Calculated properties

At the DFT (PBE) level, a 2D slab of MoSe2 (biaxially strained in plane by -1.5%) shows a mean distance to the nearest neighbour of 2.533 Å, a height between the outermost atoms of 3.377 Å, a shortest distance from Mo to its first shell of neighbours of 2.533 Å and a longest distance from Mo to its first shell of neighbours of 2.533 Å. At the DFT (PBE) level, ordered PdTe0.5Se1.5 [P21] (+1% strain along [001], no Poisson relaxation) shows a calculated band gap of 0.0 eV. According to HSE06@PBE, fluorite-type F2Pb (initial structure: fluorite) has a calculated band gap of 5.7 eV. Experiment gives it a band gap of 5.84 eV (298 K, reflectance). According to DFT (LDA), S2Ti [P63mc] has a density of states within about 0.2 eV of the Fermi level of 0.217 states/eV per atom. At the DFT (r2SCAN) level, LaScB2O6 [R-3] shows a hole mass (harmonic mean over directions) of 1.883 m_e. At the revPBE+D3 level, beta-BiI shows an electron effective mass of 0.19 electron masses. Experiment gives it an electron mass of 0.15 m_e (2.6e+18 carriers per cm³, in the basal plane, Shubnikov-de Haas cyclotron mass). At the rev-vdW-DF2+U level, CoO6TiY2 [Fm-3m] (same cell size and shape as La2CoTiO6) shows a density of states at the Fermi level of 0.249 states/eV per atom, a spin polarisation near the Fermi level of 85.98 % and a largest spin moment on one atom of 0.821 μB. According to mBJ, AsCaO6V [Cm] (-0.5% equibiaxial strain in (001)) has a calculated band gap of 3.1 eV. At the MACE-MPA-0+D3(BJ) (machine-learned potential) level, BiLuOS2 [P4/nmm] shows a volume of 21 Å³ per atom. At the DFT (PBE) level, HfSnTe4 [I-4] (+1.2% biaxial strain in the (001) plane) shows a strain normal to the (001) plane of -1.138 %. According to DFT (LDA), Ge5Na [P-421m] (-2% [110] uniaxial strain) has a volume of 20 Å³ per atom. At the HSE06@PBE level, Ge2O8SiZr [Cmmm] (+1.6% (001) biaxial strain, out-of-plane dimension fixed) shows a calculated smallest direct gap of 3.804 eV. According to DFT (LDA), C3Si2Zr5 [R-3m] (remark: doubtful: the average over energy may be far from the value at the Fermi level itself, and can even change the other way) has a density of states within about 0.2 eV of the Fermi level of 0.284 states/eV per atom. At the DFT (PBE) level, LuN3Sc2 [Immm] (+1.6% [001] uniaxial strain) shows a volume of 12 Å³ per atom. At the DFT (PBEsol) level, a 2D slab of BiSbSeTe2 (+3.2% in-plane uniaxial strain perpendicular to the shortest lattice vector, other dimensions fixed) shows an electron affinity of 4.9 eV. According to DFT (r2SCAN), Mo2W [Fmmm] (+2% equibiaxial strain in (100)) has a volume of 16 Å³ per atom. According to DFT (PBE), AgAsClIn [I212121] (-1% equibiaxial strain in (001)) has a lattice constant a of 6.212 Å, a lattice constant b of 6.645 Å, a lattice constant c of 11.43 Å, a density of 4.689 g/cm³, a mean distance to the nearest neighbour of 2.593 Å and a shortest distance from Ag to its first shell of neighbours of 2.536 Å. At the r2SCAN+rVV10 level, Ba2O6RuTa [Fm-3m] (remark: doubtful: it includes the strain energy of another functional's geometry) shows a formation energy of -2.9 eV per atom. At the B3PW91 level, wurtzite LiBr [P63mc] shows a calculated band gap of 6.6 eV. As measured, LiBr (NaCl structure, Fm-3m) has a band gap of 7.95 eV. At the LAK level, O9SeTe2 [P-3m1] (remark: doubtful) shows a density of states within about 0.4 eV of the Fermi level of 0.301 states/eV per atom. According to DFT (PBEsol), BaLu2Ti [P-6m2] has a volume of 28 Å³ per atom. According to DFT (LDA), C2MoTiW [R3m] (remark: doubtful: it includes the strain energy of another functional's geometry) has a formation energy of -0.3 eV per atom. At the DFT (PBE) level, Au4PbBi [F-43m] (-0.8% biaxial strain in the (001) plane) shows a volume of 22 Å³ per atom. At the DFT (PBE) level, ordered GaP0.125As0.875 [Cm] shows a shortest distance from As to its first shell of neighbours of 2.477 Å and a longest distance from As to its first shell of neighbours of 2.498 Å. At the r2SCAN+rVV10 level, Sr2ZrGeO6 [Amm2] shows a formation energy of -3.1 eV per atom. According to DFT (PBEsol), ZrTi3Si8 [Amm2] has a volume of 15 Å³ per atom. At the DFT (LDA) level, B1 CeSb (-2% equibiaxial strain in (001)) shows a magnetic moment of 0.5 μB per atom. Experimentally, unstrained CeSb (field-aligned paramagnetic phase above the 1/3 plateau, Fm-3m) has a saturation moment per atom of 1 μB (single crystal, SQUID magnetometry). At the DFT (LDA) level, ordered Hf0.5Ti0.5O2 [Pmn21] (applied [001]–[010] shear of +3.38%) shows a calculated band gap of 3.5 eV. When Hf0.5Ti0.5O2 (orthorhombic, Pbcn) is measured, the optical gap is 3.42 eV (film, as deposited, indirect allowed transition, XPS Hf:Ti 0.48:0.52, optical absorption). According to GFN1-xTB (tight binding), Al3GaP4 [P-43m] (-0.8% biaxial strain in the (111) plane) has an energy relative to the unstrained cell of 1.271 meV/atom and a mean in-plane stress, positive in tension of -1.238 GPa. At the rigid-ion Morse (force field) level, clinopyroxene MgGeO3 [C2/c] shows a volume of 12 Å³ per atom. Experimentally, MgGeO3 (C2/c) has a volume of 10.88 Å³/atom (293 K, diffraction). At the PET-OMat-S (machine-learned potential) level, In5N2Sb3 [I-4m2] (-0.8% equibiaxial strain in (001)) shows an energy relative to the unstrained cell of 0.728 meV/atom and a mean in-plane stress, positive in tension of -0.536 GPa. According to PBE+U, F9Fe2Rb3 [P63/mmc] has a volume of 17 Å³ per atom.